Crystal  Symmetry  System  Functional  Volume [Å³ per atom]  lab value
S8Sn2TaZr  #12  -  GGA-PBEsol  23  -
BaCaIr2Ge6  Amm2  at 12 GPa  HSEsol+SOC  18  -
ordered Hg0.8Zn0.2Se0.8Te0.2  #44  -  r²SCAN  29  -
FSeY  #129  -  r²SCAN  18  FSeY (Pnma): volume = 21.28 Å³/atom (diffraction)
Li3S2SbSe2  #42  -  TPSSh  23  -
Mg2NiRh  #123  -  r2SCAN+rVV10  14  -
Y2ZnIn  P4/mmm  -  vdW-DF-cx  24  -
Sn2Si2Ge3C  Cmm2  -  PET-MAD-S 1.6 (machine-learned potential)  21  -
N2OTi6  #162  -  rMS-RPBEl  12  -
CuAgB2S2Se2  C2  -1.6% biaxial strain in the (010) plane  LDA  16  -
ordered GaP0.25As0.25Sb0.5  #25  uniaxially strained by +1.5% along [010]  SevenNet-0+D3(BJ) (machine-learned potential)  25  -
Al3CoSc3Si2  #189  -  GGA-PBEsol  16  -
AsTi  #187  biaxially strained by -1% in the (0001) plane  TPSS  17  -
Mo3Ru2Cu3  P-4m2  -  WC  14  -
FeMnRu4Zr2  #139  -  GGA-PBEsol  15  -
Li3S3Sc2Te3Y  #157  biaxially strained by -1.6% in the (10-10) plane  GGA-PBEsol  24  -